{"compound": "PZT 50/50", "space_group": "P4/mmm", "method": "MACE-MPA-0 (machine-learned potential)", "remark": "without LO-TO splitting", "highest optical phonon frequency at Γ [cm-1]": 716}
{"compound": "Br3PSc2", "space_group": "P4/mmm", "method": "MACE-MPA-0 (machine-learned potential)", "remark": "without LO-TO splitting", "highest optical phonon frequency at Γ [cm-1]": 210}
{"compound": "zinc-blende CdS", "space_group": "F-43m", "system": "+1.5% biaxial strain in the (111) plane, other dimensions held", "method": "GGA-PBEsol", "remark": "without LO-TO splitting", "highest optical phonon frequency at Γ [cm-1]": 223, "lab value": "CdS (F-43m): highest zone-centre phonon = 246 cm⁻¹ (film, 4.1 nm, 100 K, in situ resonant Raman)"}
{"compound": "AlInPSb", "space_group": "P3m1", "method": "r²SCAN", "remark": "without LO-TO splitting", "highest optical phonon frequency at Γ [cm-1]": 409}
{"compound": "GaInN2", "space_group": "P3m1", "method": "DFT-LDA", "remark": "without LO-TO splitting", "highest optical phonon frequency at Γ [cm-1]": 662}
{"compound": "Al2Au2Th", "space_group": "P4/nmm", "system": "(110) biaxial strain, ε∥ = +1.5%, ε⊥ = 0", "method": "r²SCAN", "remark": "without LO-TO splitting", "highest optical phonon frequency at Γ [cm-1]": 316}
{"compound": "GeSi3", "space_group": "Imm2", "system": "(010)-plane biaxial strain: +1%", "method": "GFN1-xTB (tight binding)", "remark": "without LO-TO splitting", "highest optical phonon frequency at Γ [cm-1]": 426, "lab value": "Si0.75Ge0.25 (diamond-type random alloy, Fd-3m): highest zone-centre phonon = 502 cm⁻¹ (film, 300 K, Raman scattering)"}
{"compound": "CNTh", "space_group": "C2/m", "system": "(100)-plane biaxial strain: +2%", "method": "GGA-PBEsol", "remark": "without LO-TO splitting", "highest optical phonon frequency at Γ [cm-1]": 1837}
{"compound": "Al2AsSb", "space_group": "P3m1", "method": "PET-OMat-S (machine-learned potential)", "remark": "without LO-TO splitting", "highest optical phonon frequency at Γ [cm-1]": 343}
{"compound": "zinc-blende GaSb", "space_group": "F-43m", "system": "+3% biaxial strain in the (001) plane", "method": "GGA-PBEsol", "remark": "without LO-TO splitting", "highest optical phonon frequency at Γ [cm-1]": 212, "lab value": "GaSb (F-43m): highest zone-centre phonon = 226 cm⁻¹ (by Raman scattering, on a bulk sample)"}
{"compound": "Mo2N3W", "space_group": "P-6m2", "method": "PET-OMat-S (machine-learned potential)", "remark": "without LO-TO splitting", "highest optical phonon frequency at Γ [cm-1]": 574}
{"compound": "CsCl-type RuTi", "system": "P = 6 GPa", "method": "MACE-MPA-0 (machine-learned potential)", "remark": "without LO-TO splitting", "highest optical phonon frequency at Γ [cm-1]": 222}